HfTa$_{2}$C$_{3}$ (Immm, No. 71), B atom occupying a C lattice site (site 2 of 2), with 16.7% boron / LAK / density of states within about 0.4 eV of the Fermi level 0.243 states/eV per atom
Co$_{2}$PtPd (Pmmm, No. 47), (1 1 0) face, thickness t = 8.7 Å / DFT (PBEsol) / work function 5.03 eV
Ge$_{2}$SSe (P2$_{1}$/m, No. 11), 2D form, 2 monolayers / DFT (r2SCAN) / ionization potential 4.91 eV [experimental value: Ge2SSe (alloy, Pnma): ionisation energy 5.6 eV (XPS)]
KAlMo$_{2}$O$_{8}$ (potassium aluminium molybdate) (P$\bar{3}$m1, No. 164), (10$\bar{1}$0) face, thickness t = 9.7 Å / HSE06@PBE / ionization potential 7.55 eV
triclinic Mn$_{4}$Al$_{11}$, Ge atom occupying an Al lattice site (site 3 of 6), sublattice concentration 1/22 / DFT (r2SCAN) (remark: doubtful: the moment doesn't fit the electron count, so bands are partly filled on this k-mesh) / theoretical gap between filled and empty levels 0.000 eV
NaMgAs (P4/nmm), (001) surface, 7.2 Å film / HSE03 / theoretical band gap 1.48 eV
Cd$_{2}$HgS$_{2}$Te (P3m1, No. 156), (11$\bar{2}$0) face, thickness t = 6.4 Å / PET-MAD-S 1.6 (machine-learned potential) / surface energy 0.30 J/m2
TiPdSi$_{2}$ (Pmn2$_{1}$, No. 31) / MACE-MPA-0 (machine-learned potential) / bulk modulus 141 GPa